Simulation summary

Cd3HgS3Se in Cm, lithium atom occupying a mercury lattice site, 1/4 substitution by r²SCAN → a 15.50 Å, b 4.174 Å, lattice parameter c 7.255 Å, average of the 4 shortest interatomic distances from the doping site 2.466 Å, relative change in mean atomic volume -1.643 %
Na3POS3 in Cmc21, selenium atom occupying a sulfur lattice site (5-fold site), dopant: Se, 4.17% by HSE → a 9.570 Å, b 11.67 Å, lattice parameter c 5.935 Å, mean dopant–nearest-neighbour distance 2.228 Å, relative change in mean atomic volume 0.643 %
In2Ga2AlN5 in Cm by r²SCAN → a 10.91 Å, b 3.288 Å, lattice parameter c 8.115 Å, lattice angle β of the conventional cell 119.2 degrees
Pd3As in P1, lead atom occupying an arsenic lattice site, 1/8 substitution by r²SCAN → a 4.873 Å, b 7.515 Å, lattice parameter c 7.676 Å, average of the 9 shortest interatomic distances from the doping site 2.738 Å, relative change in mean atomic volume 2.214 %
Pb4SeTe3 in R-3m by r²SCAN → a 4.558 Å, lattice parameter c 89.24 Å
AgCu15Al4 in P4/mmm by r²SCAN → a 3.647 Å, lattice parameter c 18.43 Å
Pt2PdNi6 in P42/mnm by GGA-PBEsol → a 7.662 Å, lattice parameter c 3.682 Å, ρ 13.04 g/cm^3, avg. NN distance rNN 2.481 Å, minimum interatomic distance 2.426 Å
ordered RuGe0.25Si0.75 in P4/mmm by r²SCAN → a 2.935 Å, lattice parameter c 11.78 Å, ρ 9.180 g/cm^3, avg. NN distance rNN 2.534 Å, minimum interatomic distance 2.521 Å
BaAs2O6 in C2/c, Ge substituting for As (6-fold site), 1 in 8 by r²SCAN → a 7.364 Å, b 17.88 Å, lattice parameter c 5.022 Å, average of the 6 shortest interatomic distances from the doping site 1.911 Å, relative change in mean atomic volume -0.271 %
BaSr2S3 in P-3m1 by r²SCAN → a 4.359 Å, lattice parameter c 10.71 Å
Ba2FeWO6 in Fm-3m by r²SCAN → a 8.093 Å; vs experiment: a = 8.135 Å (diffraction)
FePd3 in C2/m, cadmium atom occupying a palladium lattice site (site 3 of 3), 1/24 substitution by r²SCAN → a 5.525 Å, b 5.526 Å, lattice parameter c 8.094 Å, average of the 12 shortest interatomic distances from the doping site 2.774 Å, relative change in mean atomic volume 0.899 %
Ti3TaN in Pm-3m, carbon atom occupying a nitrogen lattice site, 1/8 substitution by r²SCAN → a 4.169 Å, average of the 6 shortest interatomic distances from the doping site 2.103 Å, relative change in mean atomic volume 0.430 %
Co4Pd3 in P3m1 by r²SCAN → a 2.651 Å, lattice parameter c 29.46 Å
Co3Ni in Pmmn by GGA-PBEsol → a 3.968 Å, b 4.919 Å, lattice parameter c 4.252 Å, ρ 9.425 g/cm^3, avg. NN distance rNN 2.434 Å, minimum interatomic distance 2.432 Å
Cs2Li3GaO4 in Ibam, sodium atom occupying a lithium lattice site (site 2 of 2), 1/12 substitution by r²SCAN → a 5.053 Å, b 10.10 Å, lattice parameter c 11.89 Å, average of the 4 shortest interatomic distances from the doping site 2.199 Å, relative change in mean atomic volume 2.140 %
AgIn5 in I4/mcm by r²SCAN → a 7.277 Å, lattice parameter c 11.35 Å
InNbO4 in P2/c, silver atom occupying a niobium lattice site, 1/4 substitution by r²SCAN → a 4.840 Å, b 5.768 Å, lattice parameter c 5.186 Å, average of the 6 shortest interatomic distances from the doping site 2.016 Å, relative change in mean atomic volume -0.301 %
Na2In2SiS6 in Cc, aluminum atom occupying a silicon lattice site, 1/4 substitution by HSE → a 12.15 Å, b 7.983 Å, lattice parameter c 12.37 Å, average of the 4 shortest interatomic distances from the doping site 2.234 Å, relative change in mean atomic volume 0.241 %
Fe3PtPdNi3 in P4mm by r²SCAN → a 3.648 Å, lattice parameter c 7.457 Å
ZrRuCoGa in F-43m by r²SCAN → a 6.143 Å, ρ 9.198 g/cm^3, avg. NN distance rNN 2.660 Å, minimum interatomic distance 2.660 Å
AuCu2SbS4 in I-42m, nickel atom occupying a gold lattice site, 1/4 substitution by r²SCAN → a 5.482 Å, lattice parameter c 10.78 Å, average of the 4 shortest interatomic distances from the doping site 2.175 Å, relative change in mean atomic volume -1.901 %
MnGa4 in R-3m, silicon atom occupying a gallium lattice site, 1/24 substitution by GGA-PBEsol → a 7.814 Å, lattice parameter c 4.739 Å, average of the 2 shortest interatomic distances from the doping site 2.300 Å, relative change in mean atomic volume -0.505 %
CoFe in P-6m2 by r²SCAN → a 2.468 Å, lattice parameter c 4.309 Å